Simulation summary

Mn2CrHf2N5 [R-3m, #166] by r2SCAN+rVV10 -> calculated band gap 0.5 eV
CoAs2 [P21/c, #14] by r²SCAN -> volume 15 Å³ per atom; vs experiment: volume = 15.42 Å³/atom (diffraction)